First-principles data

PET-MAD-S 1.6 (machine-learned potential) predicts that As4Se3 (R-3m, #166) (remark: doubtful: it includes the strain energy of another functional's geometry) has a formation energy per atom of -0.03 eV atom⁻¹. In experiments on Cu2GeS3 (Cc), the formation enthalpy is -214 kJ/mol, or -0.369 eV per atom (by electromotive force measurements). r2SCAN meta-GGA predicts that Cu2GeS3 (P31m, #157) has a formation energy per atom of -0.32 eV atom⁻¹. r2SCAN+rVV10 predicts that Rb2PbZnF6 (Fm-3m, #225) has a formation energy per atom of -2.78 eV atom⁻¹. r2SCAN meta-GGA gives TiV2O4 (Imma, #74) a formation energy per atom of -2.77 eV atom⁻¹.